Computed values

| crystal | symmetry | system | method | remark | magnetization M [μ_B/atom] | lab value |
|---|---|---|---|---|---|---|
| chromous bromide (CrBr$_2$) | P$\bar{1}$ | -1% biaxial strain parallel to (001) | PBE+D3(BJ) | - | 0.00 | - |
| Ni-Ru compound NiRu | P4/mmm | using the NiFe cell parameters | revPBE | - | 0.00 | - |
| stannite copper manganese tin selenide | - | - | DFT (PBE) | - | 0.59 | - |
| Fe-Co-Pt-Ni compound FeCoPtNi | Pmm2 | -0.8% [010] uniaxial strain | r2SCAN meta-GGA | - | 1.49 | unstrained Fe0.25Co0.25Ni0.25Pt0.25 (alloy, Fm-3m): saturation moment per atom 1.456 μB (50 K, isothermal magnetization curve) |
| CrWSb$_2$Cl$_2$ | P$\bar{6}$m2 | - | SCAN | - | 0.67 | - |
| MnSe2O6 | P21/c | -1.5% uniaxial strain along [001] | LAK | - | 0.33 | - |
| CsBiV$_2$O$_7$ (cesium bismuth vanadium oxide) | Pmc2$_1$ | - | r2SCAN meta-GGA | - | 0.00 | - |
| Re1 Se4 Te4 W3 | P3m1 | - | DFT-LDA | - | 0.00 | - |
| BaCo$_2$As$_2$ (barium cobalt arsenide) | I4/mmm | - | DFT (PBE) | - | 0.07 | - |
| RuCo | R-3m | - | r2SCAN meta-GGA | not the ground state | 1.41 | - |
| RuTiZrSr$_3$O$_9$ | P3m1 | - | HSE06 hybrid DFT | - | 0.13 | - |
| chromium thiobromide (CrSBr) | Pmmn | external pressure of 6 GPa | HSEsol | - | 1.00 | CrSBr (orthorhombic layered van der Waals, Pmmn) at ambient pressure: saturation moment per atom 0.9167 μB (single crystal, in a saturating field, magnetization) |
| Ruddlesden–Popper SRO327 | I4/mmm | -4.5% [110] uniaxial strain | DFT (PBEsol) | doubtful | 0.12 | - |
| Bi$_2$MnAlO$_6$ (bismuth manganese aluminum oxide) | I4/m | - | DFT-LDA | - | 0.39 | - |
| Fe-Mn compound Fe$_{13}$Mn$_3$ | P4/mmm | - | DFT (PBE) | - | 1.86 | - |
| Na5CoSO2 | P4/mmm | -1% (001) biaxial strain | revTPSS | - | 0.22 | - |